Simulation summary

Calculations on AgBiP2S6 [P-1, triclinic] with HSE06 yield a calculated min. direct gap of 2.14 eV. When AgBiP2S6 (P-1) is measured, the band gap is 1.7 eV (powder, 295 K, diffuse reflectance).
Calculations on MgZn2Te3 [Imm2, orthorhombic] with HSE06 yield a calculated min. direct gap of 2.56 eV.
With r2SCAN+rVV10, we obtain for Ba2ZnAs2 [Ibam, orthorhombic] a calculated min. direct gap of 1.00 eV.
With HSE06, we obtain for LaPoF [P63/mmc] a calculated min. direct gap of 1.29 eV.
With r2SCAN+U, we obtain for TiV3O9 [C2/m, monoclinic] a calculated min. direct gap of 0.52 eV.
With r²SCAN, we obtain for spinel Yb2MgS4 a calculated min. direct gap of 0.20 eV. Experiment gives it a band gap of 2.5 eV (cubic).
With r2SCANh, we obtain for GaCl2 (digallium tetrachloride) [Pnna, orthorhombic] a calculated min. direct gap of 4.95 eV, a calculated E_gap with SO coupling of 4.94 eV, a mass per unit volume of 2.79 g/cm^3 and an energy relative to competing phases of 32 meV atom⁻¹. Measurements on GaCl2 (Pnna) find a density of 2.74 g/cm³.
Calculations on Bi2NiMnO6 (bismuth nickel manganese oxide) [C2/c, monoclinic] with r2SCAN+U yield a calculated min. direct gap of 1.40 eV and a calculated E_gap with SO coupling of 1.27 eV.
Calculations on ZnBeTe2 [P-4m2, tetragonal] with HSE06 yield a calculated min. direct gap of 2.81 eV.
Calculations on ordered Mg2.5Zn0.5N2 [Pmmn, orthorhombic] with r²SCAN yield a calculated min. direct gap of 1.51 eV.
With HSEsol, we obtain for HfSnO4 [Cmmm] a calculated min. direct gap of 4.20 eV, a mass per unit volume of 8.27 g/cm^3 and an energy relative to competing phases of 35 meV atom⁻¹.
With HSE06, we obtain for ZnGaAsS [R3m, rhombohedral] a calculated min. direct gap of 1.92 eV.